First-principles data

formula; symmetry; case; method; remark; result; measured
La3MnSb; P4mm; -; PBEsol+DMFT; -; "maximum dynamically screened moment of a d shell in the paramagnetic state 0.353 Bohr magnetons; max. d-shell μ_inst 1.912 Bohr magnetons; ratio of the quasiparticle effective mass to the band mass 1.172"; -
CsLiSe; P4/nmm, No. 129; -; SCAN; -; harmonic mean of the directional hole effective masses 1.032 mₑ; -
SrPdH6; R-3m, No. 166; -; MACE-MPA-0 (machine-learned potential); -; cell volume per atom 10.4 Å³/atom; -
MgCdHg3S5; R3m, No. 160; -4.5% biaxial strain parallel to (10-10), zero out-of-plane strain; r2SCAN meta-GGA; -; "strain energy per atom 44.68 meV atom⁻¹; average in-plane stress (σxx + σyy)/2 (tensile > 0) -6.697 GPa"; -
Hf3RuIn2; P4/mmm, No. 123; -; TM; -; E_form -0.38 eV per atom; -
4H-Ge; P63/mmc; -0.8% uniaxial strain along [11-20]; PET-OMat-S (machine-learned potential); -; "strain energy per atom 0.564 meV atom⁻¹; uniaxial normal stress (compression negative) -0.901 GPa"; -
MgScHf; P3m1, No. 156; -; HSE06 hybrid DFT; -; softest optical mode frequency at q = 0 (negative if unstable) 98.48 cm⁻¹; -
3R-niobium(IV) sulfide; R3m, No. 160; (0001) biaxial strain, ε = -0.5%; GFN1-xTB (tight binding); doubtful: it relaxed to a cell whose proportions differ from the given one's by over 8%; softest optical mode frequency at q = 0 (negative if unstable) 155.7 cm⁻¹; -
CSi3; P-6m2; +0.75% biaxial strain in the (0001) plane; r2SCAN meta-GGA; -; lattice strain Δd/d0 of the (0001) planes -0.231 %; -
Cd4Zn4S5Se3; R3m, No. 160; -; GGA-PBEsol; -; bulk modulus B0 63 GPa; -
TiV2SiC4; P3m1; on the lattice of TiMo2SiC4; GGA-PBEsol; -; density of states within about 0.2 eV of the Fermi energy 0.533 states/eV per atom; -
CuGa3P2Se2; P-4m2, No. 115; -; r2SCAN meta-GGA; -; cell volume per atom 21.0 Å³/atom; -
Ta2O5; Cmmm; +2.4% biaxial strain in the (100) plane; r²SCAN+rVV10; -; cell volume per atom 14.1 Å³/atom; unstrained Ta2O5 (Pmmm): volume = 12.73 Å³/atom (diffraction)
ordered Sc0.5Al0.5N; P3m1, No. 156; under an applied pressure of 7.5 GPa; r2SCAN meta-GGA; without LO-TO splitting; highest-frequency Γ mode without LO–TO splitting 716 cm⁻¹; -
CsRbNa2SeTe; P4mm, No. 99; -; GGA-PBEsol; -; cell volume per atom 34.6 Å³/atom; -
LaZnAl; Imm2, No. 44; -; r2SCAN meta-GGA; -; density of states within about 0.4 eV of the Fermi energy 0.516 states/eV per atom; -
Ti2In; Cmcm, No. 63; -; HSEsol; -; calculated E_gap 0.00 eV; -
MgSnO2; I4mm, No. 107; (100) biaxial strain, ε = -0.5%; HSE06+D3; -; cell volume per atom 16.6 Å³/atom; -
RbPbIrH6; F-43m, No. 216; -; GGA-PBEsol; without LO-TO splitting; highest-frequency Γ mode without LO–TO splitting 1984 cm⁻¹; -
silicon(IV) oxide; Pna21, No. 33; -; GGA-PBEsol; -; cell volume per atom 15.1 Å³/atom; SiO2 (P3221): volume = 12.58 Å³/atom (298 K, diffraction)
TaPd6In; P4/mmm, No. 123; -; SCAN; doubtful: it includes the strain energy of another functional's geometry; E_form -0.55 eV per atom; -
Sr2ZrTiO6; C2/m, No. 12; (001) biaxial strain, ε = -1.6%; GGA-PBEsol; -; cell volume per atom 12.5 Å³/atom; -
Ca3Al2Se6; R3; -; DFT-LDA; -; harmonic mean of the directional hole effective masses 2.002 mₑ; -
InGa2B2Sb5; R3m, No. 160; under an applied pressure of 1.5 GPa; HISS; -; calculated E_gap 0.00 eV; -